Simulation summary

At the HSE06+BSE level, AlGaN2 in P4/mmm (superlattice with 1/1 periodicity) shows an index of refraction at 589 nm (excitons included) of 2.493.
At the HSE06+BSE level, YIn3O6 in R3 shows an index of refraction at 589 nm (excitons included) of 2.161.
Experiment gives GaAl2N3 (alloy, P63mc) a refractive index of 2.176 (film, in the basal plane, prism coupling at 632.8 nm). According to HSE06+BSE, GaAl2N3 in Imm2 (at a pressure of 20 GPa) has an index of refraction at 589 nm (excitons included) of 2.235.
According to HSE06+BSE, ZrGeO4 in I41/amd has an index of refraction at 589 nm (excitons included) of 2.103.
In the lab, Al2O3 (sapphire, R-3c) shows a refractive index of 1.76 (birefringent). According to HSE06+BSE, theta-Al2O3 has an index of refraction at 589 nm (excitons included) of 1.804.
At the HSE06+BSE level, chalcopyrite-type CuPN2 (uniaxially strained by +1.6% along [001]) shows an index of refraction at 589 nm (excitons included) of 2.421.
According to HSE06+BSE, CaMgTe2 in R-3m has an index of refraction at 589 nm (excitons included) of 3.146.
In the lab, YAlO3 (Pnma) shows a refractive index of 1.95 (298 K, Ce-activated). According to HSE06+BSE, YAlO3 in R-3c has an index of refraction at 589 nm (excitons included) of 2.083.
At the HSE06+BSE level, GaSbO4 in P21/c shows an index of refraction at 589 nm (excitons included) of 2.072.
As measured, unstrained HfO2 (phase not stated) has a refractive index of 2.122 (at 589 nm). According to HSE06+BSE, t-HfO2 ((001) in-plane biaxial strain of -3.6%, no out-of-plane cell relaxation) has an index of refraction at 589 nm (excitons included) of 2.253.
As measured, CaGa2O4 (phase not stated) has a refractive index of 1.751 (at 589 nm, least principal value). According to HSE06+BSE, CaGa2O4 in P21/m has an index of refraction at 589 nm (excitons included) of 1.952.
At the HSE06+BSE level, Ca5Se4Te in I4/m (biaxially strained by -3% in the (001) plane) shows an index of refraction at 589 nm (excitons included) of 2.616.
According to HSE06+BSE, Mg6GeO8 in Fm-3m ((001) in-plane biaxial strain of -4.5%, no out-of-plane cell relaxation) has an index of refraction at 589 nm (excitons included) of 1.796.
According to HSE06+BSE, Lu2Zr2O7 in Fd-3m (lattice fixed to that of La2Zr2O7) has an index of refraction at 589 nm (excitons included) of 2.105.
Experiment gives AlN (P63mc) a refractive index of 2.15 (at 413.3 nm). According to HSE06+BSE, w-AlN has an index of refraction at 589 nm (excitons included) of 2.210.
Experimentally, KAlO2 (cubic, Fd-3m) has a refractive index of 1.603 (single crystal, at 589 nm). At the HSE06+BSE level, KAlO2 in P63/mmc shows an index of refraction at 589 nm (excitons included) of 1.825.
According to HSE06+BSE, MgZnHfO4 in Cm has an index of refraction at 589 nm (excitons included) of 1.975.
At the HSE06+BSE level, BaCaZr2O6 in Imm2 shows an index of refraction at 589 nm (excitons included) of 2.211.
According to HSE06+BSE, Rb2CaCl2I2 in I4/mmm (at a pressure of 6 GPa) has an index of refraction at 589 nm (excitons included) of 2.000.
Experimentally, unstrained Al4CO4 (orthorhombic) has a refractive index of 1.985 (at 589 nm, least principal value). At the HSE06+BSE level, Al4CO4 in Cmc21 (uniaxially strained by +2% along [010]) shows an index of refraction at 589 nm (excitons included) of 1.913.
At the G0W0+BSE level, Sc2InAlN4 in C2/m shows an index of refraction at 589 nm (excitons included) of 2.847.
According to HSE06+BSE, InAlO3 in R3m has an index of refraction at 589 nm (excitons included) of 1.976.
According to HSE06+BSE, Mg2ZnCdHf2O8 in Imm2 (lattice fixed to that of Mg2ZnCdPt2O8) has an index of refraction at 589 nm (excitons included) of 1.982.
According to HSE06+BSE, Rb2Cd2F4BrCl in I4mm (at 0.5 GPa) has an index of refraction at 589 nm (excitons included) of 1.730.